Simulation summary

crystal, symmetry, case, lab value, functional, remark, result
MgY2O4, Cmce, -, -, SevenNet-0+D3(BJ) (machine-learned potential), -, volume 12.4 Å³ per atom
Ga2Te5, "I4/m, no. 87", [001]–[100] shear strain: +2.25%, -, HSE06, doubtful, electron effective mass 0.20 electron masses
In4Rh2YLa, "C2/m, no. 12", under an applied pressure of 4.5 GPa, -, optPBE-vdW, -, volume 21.9 Å³ per atom
Ga2GeTe4, "I-4m2, no. 119", in the unit cell of Sc2GeTe4, -, rSCAN, -, density of states within about 0.2 eV of the Fermi level 0.581 states/eV per atom
Ga2Ru4MnMg, "P4/mmm, no. 123", ordered P4/mmm structure with 33% unlike-atom pairs, -, GGA-PBEsol, -, computed band gap 0.00 eV
ZnGaCuPt, "F-43m, no. 216", -, -, HSE06, -, bulk modulus 152 GPa
C16H10CdN4S4, "C2, no. 5", -, -, LDA, doubtful: it includes the strain energy of another functional's geometry, formation energy -0.04 eV per atom
Rb4RuO4, C2/m, -, -, r²SCAN, doubtful, hole mass (harmonic mean over directions) 5.846 m_e
YIr2Ge2, P4/nmm, -, -, GGA-PBEsol, -, formation energy -0.78 eV per atom
Cu4Pd, "P42/m, no. 84", +1.2% isotropic strain within the (001) plane, unstrained Cu4Pd (P42/m): volume = 12.44 Å³/atom (diffraction), r²SCAN, -, volume 12.3 Å³ per atom
AgLiC2, "P-6m2, no. 187", +1.5% isotropic strain within the (0001) plane, -, r²SCAN, -, "hole mass (harmonic mean over directions) 1.335 m_e; energy relative to the unstrained cell 1.070 meV/atom; mean in-plane stress, positive in tension 0.820 GPa"
Nb2VCr2N5, "P-1, no. 2", ordered C2/m structure, -, GGA-PBEsol, -, density of states within about 0.4 eV of the Fermi level 0.575 states/eV per atom; spin polarisation near the Fermi level 21.02 %; largest spin moment on one atom 1.999 μB
K2GaBSe4, Ama2, -, -, HSE06, doubtful: it includes the strain energy of another functional's geometry, formation energy -0.81 eV per atom
USc6O12, "R-3, no. 148", -, -, MACE-MPA-0+D3(BJ) (machine-learned potential), -, shear modulus (Hill average) 67.25 GPa; Young's modulus (Hill average) 177.0 GPa; elastic constant C11 249.8 GPa; elastic constant C12 131.2 GPa; elastic constant C13 103.7 GPa; elastic constant C33 263.2 GPa
VSe, "Cmcm, no. 63", -, -, HSE06, -, computed band gap 2.25 eV
CaN6, "Fddd, no. 70", -, -, SCAN, doubtful, hole mass (harmonic mean over directions) 4.140 m_e
chalcopyrite-type CuPN2, -, +2.4% isotropic strain within the (001) plane, -, PET-MAD-S 1.6 (machine-learned potential), -, "energy relative to the unstrained cell 7.345 meV/atom; mean in-plane stress, positive in tension 4.898 GPa"
Y2CoMnO6, R-3, -, -, PET-OMat-S (machine-learned potential), -, volume 11.0 Å³ per atom
Bi3La6PTe2, "C2/m, no. 12", -, -, HSE06, -, formation energy -1.57 eV per atom
rutile VO2, P42/mnm, -0.75% uniaxial strain along [110], -, HSE06, -, magnetic moment 0.33 μB per atom
TeO2, "Ima2, no. 46", [001]–[100] shear strain: +4.5%, unstrained TeO2 (P41212): optical gap = 3.5 eV, Hartree-Fock, -, computed band gap 10.72 eV
Re8V, "I4/mmm, no. 139", -, -, r²SCAN, -, volume 14.6 Å³ per atom
Co3DyB2, "P6/mmm, no. 191", -, "saturation moment per atom = 1.267 μB (5 K, SQUID magnetometry)", HSE06, -, magnetic moment 1.03 μB per atom
LiSeAsS, "Cm, no. 8", +1% isotropic strain within the (100) plane, -, SCAN, -, "hole mass (harmonic mean over directions) 0.325 m_e; energy relative to the unstrained cell 0.865 meV/atom; mean in-plane stress, positive in tension 0.870 GPa"